DFT results

## Fe2Mn (C2/m, #12), -2.25% strain applied along the [100] axis
rSCAN results
remark: doubtful
total magnetic moment per atom: 0.0 Bohr magnetons per atom

## NiFe3B4 (Pmn21, #31)
SevenNet-0 (machine-learned potential) results
lowest optical-branch frequency at the BZ center (negative for an imaginary mode): 97.28 cm-1

## B2 AgMg (Pm-3m, #221)
DFT (PBEsol) results
mean atomic volume: 18 Å3/atom
lab value: volume = 16.85 Å³/atom (diffraction)

## 2H-silicon carbide, (0001)-plane biaxial strain: +1%, cell clamped out of plane
DFT-LDA results
calculated direct gap Eg,dir: 3.816 eV
lab value: unstrained SiC (cubic, F-43m): smallest direct gap = 6.0 eV (300 K)

## AlBN2 (Cm, #8), (100)-plane biaxial strain: +1.6%
HSE06@PBE results
calculated direct gap Eg,dir: 4.595 eV

## SnSSe, 2D slab
PET-MAD-S 1.6 (machine-learned potential) results
remark: without LO-TO splitting
highest optical phonon frequency at Γ: 344 cm-1

## ReWTa2Zr2 (C2/m, #12)
DFT (PBEsol) results
density ρ: 13.58 g/cm^3
mean nearest-neighbour (NN) spacing: 2.818 angstrom
lattice constant a: 9.203 angstrom
length of lattice vector b: 5.529 angstrom
lattice parameter c: 5.308 angstrom
∠(a, c) of the conventional cell: 124.1 deg

## Ga3P2As (P3m1, #156)
DFT (PBE) results
calculated band gap: 1.0 eV

## Co9NbTa2 (P-3m1, #164), (10-10)-plane biaxial strain: +2%, cell clamped out of plane
DFT (PBE) results
mean nearest-neighbour (NN) spacing: 2.581 angstrom
shortest Ta–neighbor distance in the first coordination shell: 2.581 angstrom
longest Ta bond length in the first coordination shell: 2.619 angstrom

## pyrite-type osmium disulfide
LAK results
mean atomic volume: 15 Å3/atom
lab value: volume = 14.79 Å³/atom (diffraction)

## Al2SeS (R3m, #160), keeping the Ga2SeS lattice
r2SCANh results
calculated direct gap Eg,dir: 3.109 eV

## hexagonal-diamond germanium (P63/mmc, #194)
r2SCAN meta-GGA results
lowest optical-branch frequency at the BZ center (negative for an imaginary mode): 56.29 cm-1

## Ga2Al2P3As (Pm, #6), +0.8% strain applied along the [100] axis
DFT (PBE) results
electron band mass: 0.26 m_0

## Fe3Co7 (Amm2), -1% biaxial strain in the (001) plane
DFT (PBEsol) results
mean atomic volume: 10 Å3/atom

## Zr2FeO5 (Cmcm, #63)
r2SCAN meta-GGA results
total magnetic moment per atom: 0.5 Bohr magnetons per atom

## MgB2ZrO6 (R-3, #148)
DFT-LDA results
remark: doubtful
electron band mass: 2.48 m_0